Simulation summary

Formula, Symmetry, Case, Functional, Remark, Result, experiment
anti-CdI2-type silver subfluoride, -, -, PBEsol, -, "density of states N(E) averaged over approximately EF ± 0.2 eV 0.123 states/eV per atom; direction-averaged ωp 4.707 eV; ħω_p,ab 5.458 eV; unscreened plasma frequency along c 2.627 eV; directionally averaged resistivity–mean free path product 22.72 10⁻¹⁶ Ω m²; bulk resistivity × MFP, basal plane 16.98 10⁻¹⁶ Ω m²", -
Ba2CuO2Cl, R-3m, +1% uniaxial strain along [0001], PET-MAD-S 1.6 (machine-learned potential), -, cell volume per atom 25.2 Å^3/atom, unstrained Ba2CuO2Cl (R-3m): volume 24.99 Å³/atom (diffraction)
AsGaIn₂Sb₂, I-4m2, -, PET-OMat-S (machine-learned potential), without LO-TO splitting, highest Γ-point phonon frequency 200 cm^-1, -
PtRuTa₂, I4/mmm, -, AM05, -, cell volume per atom 15.6 Å^3/atom, -
Co₂Si₂Y, I4/mmm, -, PET-OMAD-S (machine-learned potential), -, cell volume per atom 14.2 Å^3/atom, -
half-Heusler titanium cobalt antimonide, F-43m, at 8 GPa, PBEsol, -, lattice parameter a 5.729 Å; mass per unit volume 8.074 g/cm3; average nearest-neighbor distance 2.481 Å; minimum distance from Sb to its nearest neighbors 2.481 Å; longest Sb–neighbour distance in the first coordination sphere 2.481 Å; relative volume change -4.494 %, "TiCoSb (half-Heusler, MgAgAs type, F-43m) at ambient pressure: a = 5.882 Å (ceramic, 300 K, X-ray powder diffraction with Ge standard)"
Sr2GaTaO6, I4/m, -, PBEsol, -, lattice parameter a 5.541 Å; unit-cell edge length c 7.932 Å; mass per unit volume 7.117 g/cm3; average nearest-neighbor distance 2.103 Å, "a = 5.575, c = 7.895 Å (295 K, neutron powder diffraction)"
AlAs₂Ga₂Sb, I-4m2, -, MACE-MPA-0 (machine-learned potential), -, bulk modulus K 59 GPa, -